## Hf<sub>6</sub>N<sub>5</sub>(110) surface (C2/m, No. 12), 13.7 Å film
SOGGA results
WF: 3.6 eV

## CuGe3As4 (Pmn21), (010) surface, 13.3 Å film
DFT-HSE06 results
calculated band gap: 0.0 eV

## TaSn<sub>3</sub>S<sub>7</sub>Se (P3m1, No. 156), Nb at the Ta position (Nb<sub>Ta</sub>), 1 in 4
rev-vdW-DF2 results
DOS near E<sub>F</sub> (about ±0.4 eV): 0.204 states/eV per atom

## Mg<sub>15</sub>Bi (P-6m2, No. 187), neutral interstitial N (N<sub>i</sub>), 32-atom cell
HSE12s results
DOS near E<sub>F</sub> (about ±0.4 eV): 0.368 states/eV per atom

## Ca<sub>2</sub>Pt<sub>4</sub>AgGa<sub>3</sub> (P-4m2, No. 115), Zn at the Ga position (Zn<sub>Ga</sub>) (5-fold site), 1 in 12
DFT-r2SCAN results
lattice parameter a: 4.115 angstrom
lattice parameter c: 11.16 angstrom
mean dopant–neighbour distance over the 5 closest atoms: 2.533 angstrom
per-atom volume change ΔV/V<sub>0</sub>: -0.019 %

## HfTi<sub>2</sub>Ir<sub>2</sub>PdZnIn<sub>2</sub> (Amm2, No. 38)
BLYP results
DOS near E<sub>F</sub> (about ±0.4 eV): 0.562 states/eV per atom

## Hf<sub>2</sub>NbWC<sub>3</sub> (P-1, No. 2)
TM results
calculated band gap: 0.0 eV

## Ca<sub>3</sub>Mg<sub>4</sub>(0001) surface (P6<sub>3</sub>/m, No. 176), 8.2 Å film
MACE-MPA-0 (machine-learned potential) results
E<sub>surf</sub>: 0.5 J m⁻²

## Y<sub>3</sub>Ge<sub>2</sub>Si<sub>2</sub>(001) surface (C2/m, No. 12), 6.7 Å film
r2SCAN+SOC results
remark: doubtful: it includes the strain energy of another functional's geometry
E<sub>surf</sub>: 1.0 J m⁻²

## AuCu<sub>4</sub>Sn (F-43m, No. 216), Ga at the Sn position (Ga<sub>Sn</sub>), 1 in 4
DFT-r2SCAN results
remark: doubtful
energy of substitution: 0.0 eV

## Pt<sub>2</sub>Ni<sub>2</sub>Cu<sub>5</sub>Al(100) surface (C2, No. 5), 6.3 Å film
r2SCAN+rVV10 results
DOS near E<sub>F</sub> (about ±0.2 eV): 0.554 states/eV per atom

## monoclinic EuI<sub>2</sub>(001) surface, 7.7 Å film
CHGNet 0.3.0 (machine-learned potential) results
E<sub>surf</sub>: 0.2 J m⁻²

## Mn<sub>5</sub>BeTe<sub>6</sub> (Cm, No. 8)
DFT-HSE06 results
remark: not the ground state
bulk modulus: 43 GPa

## Ag3Cu (P4/nmm), Au substituting for Ag (site 3 of 3), 1 in 24
r2SCAN+SOC results
DOS near E<sub>F</sub> (about ±0.4 eV): 0.281 states/eV per atom

## Ca2CuNiSi4 (Imm2)
HISS results
calculated band gap: 0.0 eV

## CsAlTe<sub>2</sub> (C2, No. 5), Sb at the Te position (Sb<sub>Te</sub>) (4-fold site), 1 in 16
HLE17 results
calculated energy of the lowest unoccupied state relative to the highest occupied state: 1.316 eV

## CoNi<sub>5</sub>(101) surface (P4/mmm, No. 123), 9.5 Å film
DFT-r2SCAN results
magnetization M: 0.9 Bohr magnetons per atom

## Ta<sub>2</sub>RuFe<sub>3</sub>(10-10) surface (P6<sub>3</sub>/mmc, No. 194), 4.1 Å film
HSE12 results
WF: 4.1 eV

## Y<sub>2</sub>WO<sub>6</sub> (P4<sub>2</sub>/mnm, No. 136), Ca at the Y position (Ca<sub>Y</sub>), 1 in 8
DFT-r2SCAN results
lattice parameter a: 4.976 angstrom
lattice parameter c: 9.936 angstrom
mean dopant–neighbour distance over the 6 closest atoms: 2.322 angstrom
per-atom volume change ΔV/V<sub>0</sub>: 0.715 %

## CsAgPSe<sub>3</sub> (P2<sub>1</sub>/c, No. 14)
DFT-PBEsol results
calculated widest DOS gap near the Fermi level E<sub>F</sub>: 1.339 eV
calculated energy of the lowest unoccupied state relative to the highest occupied state: 1.339 eV
experimental value: band gap 2.55 eV (powder, 295 K, diffuse reflectance)

## Sr<sub>2</sub>Cu<sub>2</sub>O<sub>3</sub> (C2/m, No. 12)
DFT-HSE06 results
ρ<sub>calc</sub>: 4.492 g cm⁻³
nearest-neighbor distance averaged over all atoms: 1.962 angstrom
average distance from Sr to its 3 nearest neighbors: 2.418 angstrom

## Sr<sub>2</sub>Hg<sub>3</sub>Al (P-6m2, No. 187)
DFT-HSE06 results
DOS near E<sub>F</sub> (about ±0.4 eV): 0.425 states/eV per atom

## Sc<sub>4</sub>P<sub>3</sub>Te (P6<sub>3</sub>/mmc, No. 194), neutral P vacancy (V<sub>P</sub>) (site 1 of 2), 48-atom cell, from the pure elements
PET-MAD-S 1.6 (machine-learned potential) results
formation energy E<sub>f</sub>: 4.0 eV

## Ta<sub>2</sub>NbW<sub>5</sub> (P2/m, No. 10)
DFT-r2SCAN results
heat of formation: -0.1 eV atom⁻¹

## Y6SbTe3S2 (C2/m)
r2SCAN+rVV10 results
DOS near E<sub>F</sub> (about ±0.4 eV): 0.399 states/eV per atom

## MgLa<sub>7</sub> (Fm-3m, No. 225), neutral La vacancy (V<sub>La</sub>) (next to 10 La and 2 Mg), 32-atom cell
DFT-r2SCAN results
average outward movement of the atoms coordinating the defect site: -0.069 angstrom
maximum host-atom displacement: 0.106 angstrom

## CaMoO<sub>4</sub> (C2/c, No. 15), Re at the Mo position (Re<sub>Mo</sub>), 1 in 4
DFT-HSE06 results
calculated widest DOS gap near the Fermi level E<sub>F</sub>: 2.942 eV
calculated energy of the lowest unoccupied state relative to the highest occupied state: 2.016 eV
M<sub>tot</sub> per cell: 1 μB
maximum spin magnetic moment on a single atom: 0.430 μB
experimental value: undoped CaMoO4 (tetragonal scheelite, I41/a): band gap 4.5 eV (single crystal, optical absorption)

## MnPd<sub>14</sub>Ag (P4/mmm, No. 123), neutral Ag-on-Pd antisite defect (Ag<sub>Pd</sub>) (site 2 of 5), 32-atom cell, from the pure elements
DFT-r2SCAN results
formation energy E<sub>f</sub>: -0.2 eV

## Pd2AuGa2 (P4/mbm), Cd substituting for Au, 1 in 6
r2SCAN+SOC results
remark: doubtful: it includes the strain energy of another functional's geometry
energy of substitution: -0.2 eV

## Mg<sub>3</sub>Y<sub>3</sub>CuGe<sub>2</sub> (P-62m, No. 189)
DFT-PBEsol results
lowest optical-branch frequency at the BZ center (negative for an imaginary mode): 114.8 1/cm

## TaWSe4 (Pmma), sheet, 1 layer
DFT-r2SCAN results
calculated band gap: 0.0 eV

## W<sub>2</sub>Al, thin (11-20)-oriented layer, about 13 Å thick ({110} on the underlying cubic axes)
DFT-PBEsol results
WF: 4.9 eV